DFT results

Crystal, Space group, Functional, Elastic stiffness c33 [GPa], Elastic stiffness c44 [GPa], Elastic stiffness c66 [GPa], lab value
catangasite (Ca3Ga3TaSi2O14), -, rVV10, 210, 24.7, 37.5, "C33 225.1 GPa (impedance and pulse-echo), C44 41.5 GPa (impedance and pulse-echo), C66 38.3 GPa (4.2 K, ultrasonic pulse-echo)"
MnP-type NiSi, Pnma, HSEsol, 269, 137, 153, -
chromium germanium carbide MAX phase, -, RPBE, 301, 91.1, 73.2, -
CaTi2O4-type magnesium chromite, -, revPBE+D3, 369, 120, 125, -
Mo2BC, Cmcm, PBEsol, 595, 183, 188, -
B2 nickel titanium, Pm-3m, r2SCAN, 204, 47.2, 47.2, C44 40 GPa (B2)
rock-salt CaTe, Fm-3m, PBE0, 88.0, 20.1, 20.1, -
C15 HfV2, Fd-3m, LDA, 187, 7.2, 7.2, "C44 17 GPa (200 K, sound velocity)"
K2Ca(CO3)2, R-3m, r2SCAN+D3, 56.8, 12.9, 45.7, -
α-titanium silicocarbide, -, PBEsol, 372, 164, 146, -
boron suboxide, R-3m, HSEsol, 492, 190, 248, -
3C-silicon carbide, F-43m, optB88-vdW, 386, 243, 243, C44 236 GPa
NdScO3, Pnma, MS2, 294, 88.4, 104, -
cuprous chromite, R-3m, PBE, 442, 32.8, 60.8, C33 470 GPa (experimental value quoted from Aktas et al.)
Ba2YCu4O8, Cmmm, r2SCAN, 196, 18.0, 59.2, -
half-Heusler titanium cobalt antimonide, -, revPBE, 249, 66.5, 66.5, -